Simulation summary

With r2SCAN meta-GGA, we obtain for Gd4Zr3O12 in P-1 a hole mass 14° off [110] of 8.8 m₀, a hole effective mass at 20 degrees from the direction perpendicular to the ab plane of 15 m₀ and a hole mass 19° off [1−10] of 32 m₀.
With r2SCAN meta-GGA, we obtain for Ta2NbPt in No. 131 an average interband contribution to Im(ε) in the 800–2500 nm range of 57.
Calculations on recoil-free γ-ray resonance absorption by tin-119 in NiAuSn in No. 216 with r2SCAN meta-GGA yield a δ(Sn) relative to CaSnO3 or SnO2 of 1.83 mm/s and a quadrupole splitting ΔE_Q of Sn of 0.00 mm/s.
With r2SCAN meta-GGA, we obtain for SrMoO3(SeO3) in No. 2 a volume per atom of 14.4 Å^3/atom.
Calculations on Ca2VO3 in No. 71 with r²SCAN+U yield an electron effective mass m_n* (density of states) of 1.6 m₀, an electron effective density of states (Nc) at 300 K of 5e+19 cm^-3, an E(next same-spin CB) − E(lowest CB) of 0.27 eV, a hole mass of 5.7 m₀, a density-of-states mass m_d* for holes of 9.7 m₀ and an effective valence band density of states (300 K) of 7.6e+20 cm^-3.
Calculations on Cs3CdBr5 in No. 140 with r²SCAN+rVV10 yield a volume per atom of 39.0 Å^3/atom. Experiment gives it a volume of 40.29 Å³/atom (diffraction).
Calculations on Fr2NaDyBr6 in No. 225 with r²SCAN+rVV10 yield a volume per atom of 35.6 Å^3/atom.
Calculations on Ba3SrMg2Si4O14 in No. 8 with r2SCAN meta-GGA yield a mean atoms-in-molecules (AIM) basin volume for Ba of 24.3 Å3, a mean atoms-in-molecules (AIM) basin volume for Sr of 17.3 Å3, a mean atoms-in-molecules (AIM) basin volume for Mg of 5.2 Å3, a mean atoms-in-molecules (AIM) basin volume for Si of 2.9 Å3 and a mean atoms-in-molecules (AIM) basin volume for O of 17.4 Å3.
With r2SCAN meta-GGA, we obtain for Sc3NiIr2 in P4/mmm a formation energy per atom of -0.91 eV/atom.
With r2SCAN meta-GGA, we obtain for Sc2S3 in No. 148 a first-order pressure coefficient of the electronic gap of -21.4 meV/GPa, a calculated hydrostatic deformation potential of the gap (dE_g/dlnV) of 1.43 eV, a calculated direct band gap deformation potential ∂E_g,dir/∂ln V of 1.48 eV and a B of 66.6 GPa.
With r2SCAN meta-GGA, we obtain for BaNiSc2S4 in No. 63 a formation energy per atom of -1.96 eV/atom.
With r2SCAN meta-GGA, we obtain for SrRhPtGe2 in No. 119 an imaginary part of the interband dielectric function at 0.5 eV of 54, an imaginary part of the interband dielectric function at 0.75 eV of 30, an imaginary part of the interband dielectric function at 1 eV of 24, an imaginary part of the interband dielectric function at 1.25 eV of 17, an imaginary part of the interband dielectric function at 1.5 eV of 13 and an imaginary part of the interband dielectric function at 2 eV of 13.
Calculations on C13H13NO5 in No. 7 with r²SCAN+rVV10 yield a mean atoms-in-molecules (AIM) basin volume for C of 9.8 Å3, a mean atoms-in-molecules (AIM) basin volume for H of 4.8 Å3, a mean atoms-in-molecules (AIM) basin volume for O of 17.4 Å3 and a mean atoms-in-molecules (AIM) basin volume for N of 10.5 Å3.
With r2SCAN meta-GGA, we obtain for NaYbMnS3 in No. 11 an unsigned on-site spin magnetic moment (Yb, w/ SOC) of 0.42 μB and an unsigned on-site spin magnetic moment (Mn, w/ SOC) of 3.92 μB.
Calculations on SrSn2 in P63mc with r2SCAN meta-GGA yield an absorption cross section per particle volume (C_abs/V) for a small sphere immersed in water, 400 to 700 nm of 7.5 μm²/μm³ and an absorption cross section per particle volume (C_abs/V) for a small sphere immersed in water, 700 to 1350 nm of 1.8 μm²/μm³.
Calculations on Li2Mn(CO3)(PO4) in No. 11 with r²SCAN+U shifted to the HSE06 gap yield a refractive index at 589 nm for light polarized at 18° to a of 1.64, an index of refraction for b-polarized light (589 nm) of 1.77 and a 589 nm refractive index for polarization 20° off the c-axis of 1.85.
Calculations on Mn3Fe2Nb(PO4)6 in No. 1 with r²SCAN+U yield a 3p orbital population per P atom (occupied states) of 1.0, a barycentre of the filled part of the P 3p band referenced to the valence band edge E_v of -6.28 eV, a 2p orbital population per O atom (occupied states) of 5.1 and a barycentre of the filled part of the O 2p band referenced to the valence band edge E_v of -4.13 eV.
With HSE06 hybrid DFT, we obtain for Na2PdSe2 in No. 36 a calculated smallest direct gap of 2.10 eV and a calculated band gap with SOC of 1.54 eV.
With r2SCAN meta-GGA, we obtain for MnIr2Ga8 in No. 12 a DOS at the Fermi level (SOC included) of 0.22 per eV per atom.
With r²SCAN+rVV10, we obtain for C14H8N2S2 in No. 14 a C44 of 11.0 GPa, a C55 of 5.4 GPa, a C66 of 13.9 GPa, a C15 of -0.5 GPa, a C25 of 3.1 GPa and a C35 of -2.6 GPa.
With r²SCAN+rVV10, we obtain for NbMoS4 in No. 6 a shortest Mo–S bond length of 2.41 angstrom and a shortest Nb–S bond length of 2.45 angstrom.
Calculations on La4CoRu in No. 14 with r2SCAN meta-GGA yield a real relative permittivity (n² − k²) at 633 nm of -2.7 and an ε_2 at 633 nm of 23.
With r2SCAN meta-GGA, we obtain for Sr2PtHfO6 in No. 225 a calculated minimum direct band gap with spin-orbit coupling of 2.27 eV.
Calculations on Sr2MgBiP in No. 36 with HSE06 hybrid DFT yield a calculated bandgap of 1.34 eV.
Calculations on Hf5Al in No. 65 with r2SCAN meta-GGA yield a shortest Hf–Al bond length of 3.07 angstrom and a closest Hf–Hf contact distance of 3.07 angstrom.
Calculations on Sr3PtGa3Ge2 in P-62m with r2SCAN meta-GGA yield an unscreened plasma energy of the conduction electrons of 2.96 eV, a minimum Drude plasma frequency over polarization directions of 2.31 eV, a lowest plasmon excitation energy of 13.10 eV, a Q_LSP (−ε′/ε″) at 633 nm of 0.08, a solar absorptivity of the opaque material of 45 % and a visible light transmittance of a 10 nm film of 22 %.
Calculations on TbCo3B2 in No. 191 with r2SCAN meta-GGA yield an unsigned quadrupole coupling constant (QCC) of B of 0.199 MHz and a highest nuclear quadrupole resonance frequency of boron of 0.100 MHz.
Calculations on Np(BH4)4 in P42/nmc with r²SCAN+rVV10 yield a splitting between the top valence band and the next same-spin band of 0.00 eV and an energy separation between the spin-up and spin-down valence-band maxima of 1.26 eV.
Calculations on CaPd7Te2 in No. 139 with r2SCAN meta-GGA yield an absorption cross section per particle volume (C_abs/V) for a small sphere immersed in water, 400 to 700 nm of 20 μm²/μm³ and an absorption cross section per particle volume (C_abs/V) for a small sphere immersed in water, 700 to 1350 nm of 7.4 μm²/μm³.
Calculations on Cs2HgCdF6 in No. 225 with r²SCAN+SOC yield a magnitude of the valence-band spin splitting of 0.00 meV, a VB spin-splitting coefficient α of 0.00 eV Å, a spin-splitting energy ΔE (CB) of 0.00 meV and a SOC-induced spin-splitting parameter α (conduction band) of 0.00 eV Å.
Calculations on AgAu2In2 in No. 59 with r2SCAN meta-GGA yield a shortest Au–In bond length of 2.75 angstrom and a shortest Ag–Au bond length of 2.84 angstrom.
Calculations on CsVF4 in P2/c with HSE06 hybrid DFT yield a calculated smallest direct gap of 3.63 eV.